When Li3MnO3 [P42/mnm] is calculated with r²SCAN, the highest magnetic moment on any atom is 3.02 μB, the volume magnetization μ0M is 0.00 T and the energetic preference for ferromagnetism over the lowest-lying alternative ordering is -96 meV per magnetic atom. We ran r²SCAN on Γ phase (Zn9Fe4) and found that its E_f is 0.0 eV/atom. We ran HSE06 without spin-orbit coupling, over all directions on monoclinic Li2SbF5 [Cm] (carriers: electrons) and found that its electron effective mass m* is 1.35 m₀. When the (107) surface plane of tetragonal Mo2Nb3Ta2 [I4mm] is calculated with r²SCAN, the specific surface energy is 2.6 J m⁻². We ran r²SCAN0, of the electrons alone, at long wavelengths on Cs2Hf2O5 [C2/m] and found that its birefringence is 0.046 and its index of refraction (n) is 1.729. We ran r²SCAN on cubic NiSi2 [Fm-3m] and found that its ρ(300 K) for 8 nm × 8 nm wire (r2SCAN, SOC-corrected where applicable) is 23.1 micro-ohm cm, its Drude relaxation time at 300 K (r2SCAN, with any spin-orbit correction) is 14.6 fs, its phonon-limited resistivity at 77 K from the Ziman formula (r2SCAN, including any spin-orbit correction) is 1.43 micro-ohm cm, its bare plasma frequency from the r2SCAN functional, after any correction for spin-orbit effects is 5.36 eV, its phonon-limited TCR at 300 K (r2SCAN, including any SOC correction) is 0.391 % per K and its ratio of the largest to the smallest principal resistivity is 1.00. We ran phonons alone in PBEsol, at 300 K on hexagonal CuLaSi [P63/mmc] and found that its electron mean free path at 300 K is 8.0 nm. When hexagonal Al6FeGe2 [P-62m] is calculated with r²SCAN, the mass per unit volume is 4.24 g/cc, the energy relative to competing phases is 81 meV atom⁻¹, the E_coh per atom is 3.80 eV/atom and the DOS at the Fermi level is 0.18 per eV per atom. When orthorhombic AlCdSbTe [Pmn21] is calculated with r²SCAN+rVV10, the E_f is -0.4 eV/atom. We ran G0W0 from HSE06 on tetragonal spinel Cr2CuO4 (start: HSE06) and found that its Eg (G0W0/HSE06) is 2.69 eV, its spin-conserving Eg^dir (G0W0/HSE06) is 2.82 eV, its spin splitting of the conduction band edge (HSE06+G0W0) is 1.60 eV and its VBM exchange splitting ΔEex (G₀W₀/HSE06) is 1.15 eV. We ran r²SCAN+U on monoclinic Ru4Mn2BaO11 [Cc] and found that its E_f is -1.5 eV/atom. We ran PBEsol on the (332) surface plane of tetragonal Zr2Ge [I4/mcm] and found that its specific surface energy is 2.1 J m⁻². We ran r²SCAN+U on NaMnCl3 [R-3] (remark: without scattering by spins) and found that its BTE-calculated LTC along the a axis at 300 K using r2SCAN+U is 1.46 W/m·K, its lattice thermal conductivity along the b axis at 300 K (BTE, r2SCAN+U) is 1.46 W/m·K, its κph ∥ c (300 K, BTE, r2SCAN with Hubbard U) is 1.14 W/m·K, its lattice thermal conductivity along the most conductive direction at 300 K (BTE, r2SCAN+U) is 1.46 W/m·K and its directionally averaged isotopically pure lattice thermal conductivity κ_lat at 300 K from the Boltzmann transport equation with r²SCAN+U is 1.36 W/m·K. When tetragonal MgCu2GeTe4 [I-42m] is calculated with Slack's formula on r²SCAN's elastic constants, the lattice thermal conductivity at 300 K from the Slack model is 2.18 W/m·K. When ZnGa2GeN4 [Pmn21] (start: r²SCAN, carriers: holes) is calculated with G0W0 from r²SCAN, with spin-orbit coupling where it matters, averaged at 300 K, over all directions, the average effective mass of holes in one-shot GW is 1.49 m₀. When trigonal SnGa5La3O14 [P3] is calculated with r²SCAN, of the electrons alone, at long wavelengths, the birefringence is 0.015 and the index of refraction (n) is 1.949. When monoclinic LaGeS3 [P21/c] is calculated with r²SCANh, the atomic volume is 24 Å3/atom. We ran r²SCAN on monoclinic BaO6 [C2/c] and found that its shear elastic modulus is 9 GPa and its Young's modulus (Y) is 25 GPa. When orthorhombic CdMg2Se3 [Cmc21] is calculated with a fit to the RPA's screening (on r²SCAN's bands), the screening wave vector is 1.16 Å⁻¹. When FeZn2 [Cmcm] is calculated with r²SCAN, the highest magnetic moment on any atom is 2.73 μB, the volume magnetization μ0M is 0.76 T, the unsigned degree of spin polarisation at EF is 10 % and the energetic preference for ferromagnetism over the lowest-lying alternative ordering is 13 meV per magnetic atom. We ran HSE06 on orthorhombic Ga5As3S3 [Pmm2] and found that its calculated band gap is 1.8 eV. We ran r²SCAN on monoclinic V2U2O11 [P21/c] and found that its atomic volume is 16 Å3/atom. Experiment gives it a volume of 15.70 Å³/atom (diffraction). When the (11-23) surface plane of rhombohedral Be3ZnTe4 [R3m] is calculated with r²SCAN, the specific surface energy is 0.5 J m⁻². When orthorhombic InZn2PN4 [Pmn21] is calculated with AMSET without the carriers' screening of phonons (r²SCAN's bands fitted to HSE06's, with spin-orbit coupling), the POP share of the total electron scattering rate at 900 K (pure crystal) is 95 %, the AMSET n-type PF_best/PF_worst at 900 K and the optimal doping for the best axis is 1.4, the maximum n-type power factor along the best axis at 900 K (AMSET) is 4.9 μW/(cm K²), the σ (AMSET, ne = 10¹⁹ cm⁻³, T = 900 K) is 41 S/cm and the AMSET-calculated mobility at 900 K for an electron concentration of 10¹⁹ cm⁻³ is 26 cm² V⁻¹ s⁻¹. We ran HSEsol, of the electrons alone, at long wavelengths on cubic NbTl3Se4 [I-43m] and found that its birefringence is 0.000 and its index of refraction (n) is 2.770. When rhombohedral Dy3Se2 [R-3m] is calculated with r²SCAN+rVV10, the E_f is -1.6 eV/atom. When chalcopyrite BeGeAs2 is calculated with HSE06 with spin-orbit coupling where it matters, averaged at 300 K, over all directions, the average hole effective mass (HSE06) is 0.35 m₀. When rhombohedral Sn2KRbO3 [R-3m] is calculated with r²SCAN+rVV10, the E_f is -1.6 eV/atom. When orthorhombic CuDy3O [Cmcm] is calculated with phonons alone in r²SCAN, at 300 K, the conduction-electron mean free path at 300 K calculated with r2SCAN plus any correction for spin-orbit interaction is 3.5 nm and the intrinsic (phonon-limited) resistivity ρ at 300 K is 66.12 micro-ohm cm. We ran r²SCAN on orthorhombic Pt2YGe [Pnma] and found that its spin polarization of the current (negative for minority spin) is 0.00 %, its minimum plasma frequency over all directions is 2.12 eV, its intraband plasma frequency maximised over crystal directions is 3.10 eV, its ρλ is 29.2 10⁻¹⁶ Ω m², its product of bulk resistivity and mean free path along the most favourable axis is 23.1 10⁻¹⁶ Ω m² and its resistivity scaling figure of merit ρ0 × λ (worst axis) is 44.7 10⁻¹⁶ Ω m². We ran r²SCAN on HfTiGe4 [Amm2] and found that its incompressibility is 118 GPa. We ran Boltzmann equation in r²SCAN, with Cu's mass set to 300 on BaCu2SnSe4 [Ama2] (temperature: 300, mass of: Cu, mass: 300.0) and found that its average lattice thermal conductivity at 300 K (BTE, r2SCAN) with the atomic mass of one element changed is 0.63 W/m·K, its phonon thermal conductivity κph in the highest-κ direction at 300 K, from the Boltzmann equation with r2SCAN and a modified mass for one element is 0.72 W/m·K, its smallest principal component of the lattice thermal conductivity tensor at 300 K from the Boltzmann transport equation with r²SCAN and a modified mass for one element is 0.53 W/m·K, its ratio of maximum to minimum directional lattice thermal conductivity at 300 K from the Boltzmann transport equation with r2SCAN and an altered atomic mass for one element is 1.35, its r2SCAN BTE isotope-pure κph at T = 300 K, averaged over directions, with one element assigned a different mass is 0.64 W/m·K and its r²SCAN BTE mode-averaged phonon linewidth normalized by frequency at 300 K with mass substitution on one element is 4.45 %.